r²SCAN run on TiMoN2 in #59, neutral nitrogen monovacancy finished: change of the net moment by a vacancy = 0.00 μB
r²SCAN run on CoSc8Al7F48 in #148 finished: energy of formation = -3.96 eV per atom
r²SCAN run on Gd7TmGa8O24 in #8, (120) surface finished: surface energy = 1.39 J/m²
r2SCAN+rVV10 run on La4As3Se in #139 finished: bulk modulus = 74 GPa
HSE06 run on ScSbS3 in #160 finished: computed least direct gap = 1.70 eV
r2SCAN, from the Fermi surface run on Lu2Ni3Si in #194 finished: mean plasma frequency = 3.04 eV
r²SCAN run on ScTi3O in Pm-3m, (111) surface finished: surface energy = 1.60 J/m²
r²SCAN run on V5Ge3 in I4/mcm, (321) surface finished: work function = 4.20 eV
r2SCAN+rVV10 run on Cu3Au-type Pt3In finished: shear modulus = 73 GPa, Young's modulus = 198 GPa
r²SCAN run on HfPd7P2 in #139 finished: net moment = 0.00 μB per atom
r²SCAN run on Hf3SiN2 in #194, neutral nitrogen monovacancy, N-rich finished: defect formation energy = 3.55 eV
GGA-PBEsol run on Ta4MoC4 in #87, compare: mixture finished: volume in PBEsol = 11.71 Å³ per atom, formation energy in PBEsol = -0.627 eV per atom
HSE06 with spin-orbit coupling where it matters, at 300 K run on PrInTe2 in #166 (remark: without spin-orbit coupling) finished: density-of-states mass of the holes in HSE06 = 0.15 mₑ
r²SCAN run on monoclinic Ba2BiTaO6 finished: density = 8.01 g/cm³, energy above competing phases = 10 meV/atom, cohesive energy = 5.91 eV/atom
r²SCAN run on Y4ZrN5 in I4/m, interstitial He finished: binding energy of one added He atom = -2.48 eV, volume that one added He atom takes up = 4.7 Å³, change of the cell's net moment with one He atom added = 0.00 μB
r2SCAN+rVV10 run on Cd2ZnSe2S in #36, interstitial silver finished: volume that one added Ag atom takes up = 18.7 Å³, change of the cell's net moment with one Ag atom added = 0.00 μB
r2SCAN+rVV10 run on Cs3Bi (cesium bismuthide) in #225 finished: energy of formation = -0.54 eV per atom
HSE06 run on ordered MgSe0.5S0.5 in #122 finished: computed band gap = 4.00 eV
r²SCAN run on aragonite-type lanthanum borate, (211) surface finished: surface energy = 0.88 J/m²
r2SCAN+U run on LiTi4VO8 in #12, (111) surface, on: anion finished: adsorption energy of H on an anion = 0.76 eV
derived from HSE06, and from the study of a defect (r2SCAN, against HSE06's band edges) run on FeSbSe in P21/c, Co on Fe's site finished: formation energy of the ionised donor at the conduction-band bottom = 0.40 eV
r²SCAN run on Rb3SmF6 in #14 finished: shear modulus = 11 GPa, Young's modulus = 29 GPa
LDA run on Mo (molybdenum) finished: energy of formation = 0.00 eV per atom
r²SCAN run on Ni3ZnB2 in C2/m finished: volume = 9.2 Å³ per atom [experimental value: volume 9.49 Å³/atom (293 K, diffraction)]
r²SCAN run on V5C2 in #2 finished: density = 5.87 g/cm³, energy above competing phases = 56 meV/atom, cohesive energy = 5.95 eV/atom, states at Fermi level = 0.58 per eV per atom
r²SCAN run on LaCu3 in #63 finished: net moment = 0.00 μB per atom
r²SCAN run on Ba8InRh7F40 in P-1, (11-2) surface finished: surface energy = 0.68 J/m²
r2SCAN+rVV10 run on LaIr2Ge2 in #129, (201) surface finished: surface energy = 1.70 J/m²
r2SCAN+rVV10 run on ZnBeTe2 in #122 finished: mean surface energy of the equilibrium shape = 0.50 J/m², share of the equilibrium shape on its main form of face = 66 %, flatness of the equilibrium shape = 1, elongation of the equilibrium shape = 1, sphericity of the equilibrium shape = 0.90, formation energy of a 5 nm particle = -0.387 eV per atom
r²SCAN run on Bi16Mg7InO48 in #69 finished: net moment = 0.00 μB per atom
r²SCAN run on Pd4S in P-421c finished: energy of formation = -0.21 eV per atom [experimental value: formation enthalpy -0.1431 eV/atom (298 K)]
r²SCAN run on CsNdO2 in #194 finished: volume = 20.3 Å³ per atom [experimental value: volume 20.03 Å³/atom (diffraction)]